Computed values

monoclinic C9H4BrN3S2 in P21/c by HSE06+D3 -> calculated lowest direct band-gap energy E_dir 2.594 eV
monoclinic RbCr5S8 in C2/m, +1.5% biaxial strain in the (001) plane by AM05 -> magnetic moment 1.07 μB/atom
orthorhombic Pb2SnHf3O9 in Cmmm by GGA-PBEsol -> formation energy per atom -2.60 eV/atom
PtTaCl6 in C2/m by rev-vdW-DF2 -> formation energy per atom -1.01 eV/atom
monoclinic Cu7Sn3 in C2/m, +3% uniaxial strain along [001], other dimensions held by r²SCAN -> electronic density of states near the Fermi level (within about 0.2 eV) 0.298 states/eV per atom
trigonal SnPt2S3Se3 in P3m1, -2.4% biaxial strain in the (0001) plane by HSE06+D3 -> calculated energy gap 1.21 eV
LaIrSiP in P4/nmm by LDA -> formation energy per atom -1.19 eV/atom
monoclinic Ba2SiOSe3 in P21/m by SevenNet-l3i5+D3(BJ) (machine-learned potential) -> formation energy per atom -1.79 eV/atom
alpha-Cr, +1% biaxial strain in the (001) plane by OFR2 -> calculated energy gap 0.00 eV [experiment: unstrained Cr (bcc, Im-3m): band gap 0 eV (a metal, no gap)]
tetragonal Al2SSe2 in I41md, -3.6% uniaxial strain along [110], other dimensions held by r²SCAN -> direction-averaged hole mass mh (harmonic mean) 0.621 mₑ, E_strain 5.632 meV per atom, applied uniaxial stress (σ > 0 for tension) -1.731 GPa
ε-MoO3, -1.5% biaxial strain in the (001) plane by rev-vdW-DF2 -> calculated energy gap 1.51 eV [experiment: unstrained MoO3 (orthorhombic alpha-MoO3, Pnma): band gap 3.2 eV]
trigonal SrAg2SeTe in P3m1 by GGA-PBEsol -> elastic stiffness constant C11 79.45 GPa, elastic stiffness constant C12 40.08 GPa, elastic stiffness constant C13 36.75 GPa, elastic stiffness constant C33 76.15 GPa, elastic stiffness constant C44 -0.15 GPa